Computed values

formula & space group & case & functional & remark & highest phonon wavenumber at q = 0 (without LO–TO splitting) [cm-1] & measured \\
\hline
PdCo3 & Pm-3m & on the lattice of PdCu3 & PET-OMat-S (machine-learned potential) & without LO-TO splitting & 204 & - \\
InN4ScY2 & R3m, no. 160 & - & SevenNet-0+D3(BJ) (machine-learned potential) & without LO-TO splitting & 547 & - \\
HgSe2Te4Zn5 & P3m1, no. 156 & - & Stillinger-Weber (force field) & without LO-TO splitting & 304 & - \\
AsNa3Se3 & R3c, no. 161 & - & SevenNet-l3i5+D3(BJ) (machine-learned potential) & without LO-TO splitting & 225 & - \\
CuNa4Tl3 & P-4m2, no. 115 & - & GGA-PBEsol & without LO-TO splitting & 209 & - \\
MoSe4W & Pmma, no. 51 & +0.5% biaxial strain parallel to (001) & PBE+D3(BJ) & without LO-TO splitting & 338 & - \\
Ge9Pb & R3m, no. 160 & - & MACE-MPA-0 (machine-learned potential) & without LO-TO splitting & 263 & - \\
NiAs-type MnSe & - & under uniaxial strain of +1% in the [1-100] direction & r2SCAN meta-GGA & doubtful: the differences between the cells may be largely numerical noise or rounding; without LO-TO splitting & 230 & - \\
Mg2O6TiZr & P4/mmm, no. 123 & - & rigid-ion Morse (force field) & without LO-TO splitting & 1073 & - \\
HgSTeZn & R3m, no. 160 & at the lattice parameters of CdHgSTe & DFT-LDA & without LO-TO splitting & 270 & - \\
MgO3Si & Cm, no. 8 & - & MACE-MPA-0 (machine-learned potential) & without LO-TO splitting & 985 & MgO3Si (R-3): highest zone-centre phonon 802 cm⁻¹ (powder, 293 K, Raman spectroscopy) \\
GeCSi10 & Cm & - & GGA-PBE & without LO-TO splitting & 664 & - \\